* Ga4Sb3P (P-43m): PBEsol (remark: without LO-TO splitting) highest Γ-point phonon frequency 306 cm^-1
* AlSSeTl (R3m), (0001)-plane biaxial strain: +0.75%: PET-OMat-S (machine-learned potential) (remark: without LO-TO splitting) highest Γ-point phonon frequency 342 cm^-1
* rutile (titanium dioxide), -0.8% uniaxial strain parallel to [001]: r2SCAN (remark: without LO-TO splitting) highest Γ-point phonon frequency 813 cm^-1 [expt.: unstrained TiO2 (rutile, P42/mnm): highest zone-centre phonon = 826 cm⁻¹ (single crystal, B2g mode)]
* Na2SeSiZn2 (P4mm): PBEsol (remark: without LO-TO splitting) highest Γ-point phonon frequency 299 cm^-1
* NaCd (Pmmn): PBEsol (remark: without LO-TO splitting) highest Γ-point phonon frequency 205 cm^-1
* Sb2Te3 (antimony(III) telluride) (R-3m): CHGNet 0.3.0+D3(BJ) (machine-learned potential) (remark: without LO-TO splitting) highest Γ-point phonon frequency 124 cm^-1 [expt.: highest zone-centre phonon = 165.3 cm⁻¹ (rhombohedral layered tetradymite type, single crystal, 300 K, Raman spectroscopy)]
* Hf3Co4Ni2Si6 (C2/m): PET-OMat-S (machine-learned potential) (remark: without LO-TO splitting) highest Γ-point phonon frequency 506 cm^-1
* cubic SrTiO3 (Pm-3m), -2% uniaxial strain along [001]: LDA (remark: without LO-TO splitting) highest Γ-point phonon frequency 607 cm^-1 [expt.: unstrained SrTiO3 (cubic perovskite, Pm-3m): highest zone-centre phonon = 546.1 cm⁻¹ (single crystal, 300 K, FTIR reflectivity)]
* ZrSiTe (zirconium silicon telluride) (P4/nmm), (100)-plane biaxial strain: +1%: LDA (remark: without LO-TO splitting) highest Γ-point phonon frequency 337 cm^-1
* AuCl (gold(I) chloride) (P4_2/ncm): r2SCAN+rVV10 (remark: without LO-TO splitting) highest Γ-point phonon frequency 340 cm^-1
* Li2MgSb (P4/mmm), on the lattice of Li2MgBi: PBE (remark: without LO-TO splitting) highest Γ-point phonon frequency 308 cm^-1
* In (indium) (P6_3/mmc): PBEsol (remark: without LO-TO splitting) highest Γ-point phonon frequency 113 cm^-1
* spinel Y2CdS4 (Fd-3m), at 1 GPa: r2SCAN (remark: without LO-TO splitting) highest Γ-point phonon frequency 342 cm^-1
* LuPb2TaO6 (R3): PBEsol (remark: without LO-TO splitting) highest Γ-point phonon frequency 740 cm^-1
* tetragonal BaTiO3 (P4mm): PET-OMAD-S (machine-learned potential) (remark: without LO-TO splitting) highest Γ-point phonon frequency 521 cm^-1 [expt.: highest zone-centre phonon = 519 cm⁻¹ (polycrystal, Raman)]
* PbSe (lead selenide), sheet, biaxial strain ε∥ = -1%: LDA (remark: without LO-TO splitting) highest Γ-point phonon frequency 172 cm^-1